Computed values

With HSE06+D3, we obtain for InGaSeS (P-3m1) a calculated smallest valence-to-conduction band separation at the same k-point of 1.71 eV, a density of 5.00 g/cm³ and a decomposition energy (negative if stable) of 41 meV per atom.
With PBEsol, we obtain for Zr<sub>3</sub>Nb<sub>2</sub>GaAl<sub>3</sub> (P6<sub>3</sub>/mcm) a formation energy from the elements of -0.44 eV/atom.
With r²SCAN+rVV10, we obtain for Li2MnCl4 (C2/m) a decomposition energy (negative if stable) of 27 meV per atom.
With r²SCAN+U, we obtain for NiCo2O2(BO3) (Pbam) a cell volume per atom of 9.1 Å^3/atom.
Calculations on spinel zinc aluminum selenide with r2SCAN yield a bulk modulus B of 76 GPa. Experiment gives ZnAl2Se4 (defect chalcopyrite, I-4) a bulk modulus of 43.7 GPa (second-order Birch-Murnaghan fit, high-pressure X-ray diffraction).
With r2SCAN, we obtain for NaAg<sub>2</sub>F<sub>4</sub> (I4/mmm) a formation energy from the elements of -1.71 eV/atom.
With PBE, we obtain for Fe<sub>5</sub>SiB<sub>2</sub> (I4/mcm) a density of 7.00 g/cm³, a decomposition energy (negative if stable) of 6 meV per atom, an atomisation energy per atom of 5.56 eV/atom and an electronic DOS g(E<sub>F</sub>) of 0.81 per eV per atom.
With r2SCAN, we obtain for ThScMn4 (Cmc21) a density of 7.31 g/cm³, a decomposition energy (negative if stable) of 10 meV per atom, an atomisation energy per atom of 3.88 eV/atom and an electronic DOS g(E<sub>F</sub>) of 0.85 per eV per atom.
With r2SCAN, we obtain for RbCd(NO<sub>2</sub>)<sub>3</sub> (R3) a formation energy from the elements of -0.71 eV/atom.
Calculations on Rb<sub>2</sub>KNaS<sub>4</sub> (P-6m2) with r²SCAN+rVV10 yield a density of 2.46 g/cm³ and an atomisation energy per atom of 3.06 eV/atom.
With r2SCAN, we obtain for Ba<sub>2</sub>CuReO<sub>6</sub> (Imm2) a formation energy from the elements of -2.25 eV/atom.
With DD-r²SCANH with spin-orbit coupling, we obtain for elpasolite Rb<sub>2</sub>NaYF<sub>6</sub> a calculated bandgap energy of 12.53 eV.
With r²SCAN+rVV10, we obtain for MgPtTe<sub>2</sub>Br<sub>2</sub> (P-3m1) a formation energy from the elements of -1.04 eV/atom.
Calculations on Ba2AgBSe4 (Fddd) with HSE06 yield a calculated bandgap energy of 2.75 eV.
Calculations on KCrSe<sub>2</sub> (I-42d) with r2SCAN yield a density of 3.65 g/cm³, a decomposition energy (negative if stable) of 188 meV per atom, an atomisation energy per atom of 3.29 eV/atom and an electronic DOS g(E<sub>F</sub>) of 0.19 per eV per atom.
Calculations on Fr<sub>2</sub>NiCl<sub>4</sub> (Cmcm) with r²SCAN+U yield a cell volume per atom of 33.2 Å^3/atom.
With r²SCAN+rVV10, we obtain for TlP<sub>6</sub>Cl (Cm) a formation energy from the elements of -0.25 eV/atom.
With PBE, we obtain for RaB6 (Pm-3m) (no spin) a bulk modulus B of 142 GPa.
Calculations on Zn<sub>2</sub>TaN<sub>3</sub> (Cmc2<sub>1</sub>) with HSE06 yield a calculated bandgap energy of 3.51 eV. In the lab, Zn2TaN3 (alloy, P63mc) shows a band gap of 2.4 eV (film, UV-Vis absorption).
Calculations on ScAuAl (P-62m) with r2SCAN yield a density of 8.07 g/cm³, an atomisation energy per atom of 4.50 eV/atom and an electronic DOS g(E<sub>F</sub>) of 0.40 per eV per atom.
With r2SCAN, we obtain for KBaF3 (R3c) a formation energy from the elements of -3.61 eV/atom.
Calculations on FeAsO4 (Cmcm) with r²SCANh yield a maximum atomic magnetic moment μ<sub>max</sub> of 3.97 μB, a saturation magnetic polarisation J<sub>s</sub> of 0.00 T and an energetic preference for ferromagnetism over the lowest-lying alternative ordering of -24 meV per magnetic atom. In the lab, FeAsO4 (P21/c) shows an ordered moment of 4.01 μB (for Fe, 4.2 K, time-of-flight neutron powder diffraction).
Calculations on Ti<sub>3</sub>Ni<sub>4</sub> (R-3) with PBE yield a cell volume per atom of 13.2 Å^3/atom. As measured, it has a volume of 13.03 Å³/atom (293 K, diffraction).
Calculations on BNT (P4mm) with HSE06 yield a calculated bandgap energy of 3.22 eV. As measured, Bi0.5Na0.5TiO3 (rhombohedral perovskite, R3c) has a band gap of 3.3 eV.
Calculations on barium nickel tungstate (Fm-3m) with r²SCAN+U yield a formation energy from the elements of -2.62 eV/atom.
Calculations on Hf9B2C8 (R-3m) with r2SCAN yield a total magnetic moment per atom of 0.00 Bohr magnetons per atom.
With r²SCAN+rVV10, we obtain for griceite (lithium fluoride) a total magnetic moment per atom of 0.00 Bohr magnetons per atom.
With r²SCAN+rVV10, we obtain for K<sub>2</sub>Mn<sub>3</sub>S<sub>4</sub> (P2/c) a cell volume per atom of 22.8 Å^3/atom.
With r2SCAN, we obtain for K2MgS2 (Ibam) a calculated bandgap energy of 3.47 eV.
Calculations on Co<sub>2</sub>VO<sub>5</sub> (Cc) with r2SCAN yield a calculated smallest valence-to-conduction band separation at the same k-point of 0.52 eV.
With an optimally tuned hybrid with spin-orbit coupling, we obtain for scandium indium fluoride (ScInF6) (Fm-3m) a calculated bandgap energy of 11.81 eV.
Calculations on MoFe<sub>3</sub>GaAl (P4/nmm) with r2SCAN yield a cell volume per atom of 12.9 Å^3/atom.